DFT results

[PBE0@PBE] germanium(II) iodide in R-3m: calculated Eg = 3.26 eV [observed: GeI2 (P-3m1): band gap 2.59 eV (optical measurement)]
[r2SCAN] HfSe in P-6m2: calculated Eg = 0.00 eV
[rVV10] CGa2S in R3m, neutral Ga vacancy (4-fold site), 28-atom host supercell (remark: doubtful: the moment doesn't fit the electron count, so bands are partly filled on this k-mesh): total spin moment ms of the cell = 0.816 Bohr magnetons, maximum atom-resolved spin moment = 0.354 Bohr magnetons
[PET-OMat-S (machine-learned potential)] HfN3Ti2 in I4/mmm: volume = 10.4 A^3/atom